* Y4H11F (Cm), on the lattice of La4H11F: HSE06 (remark: doubtful: a control may not isolate what it is meant to, or may not be quite as described) computed Eg 1.55 eV
* CuAl2-type In2Cu (I4/mcm): AM05 computed Eg 0.00 eV
* tetragonal MgLa2CoCu intermetallic (P4/mmm, #123), in the unit cell of MgLa2CoAg: HSE06 computed Eg 0.00 eV
* monoclinic ordered Hf0.5Zr0.5O3 (Pm, #6): rev-vdW-DF2 computed Eg 3.14 eV
* monoclinic ordered LaCoSi0.5Ge0.5P (P21/m, #11), spin polarization neglected: LDA computed Eg 0.00 eV
* monoclinic tantalum zirconium carbide (TaZrC2) (C2/m, #12): LAK computed Eg 0.00 eV
* FeAl (Pm-3m), -2% uniaxial strain along [110]: HISS computed Eg 0.00 eV [lab value: unstrained FeAl (Pm-3m): band gap = 0 eV (metallic, no gap)]
* orthorhombic BAl6P2As5 (Imm2, #44): PBEsol computed Eg 0.57 eV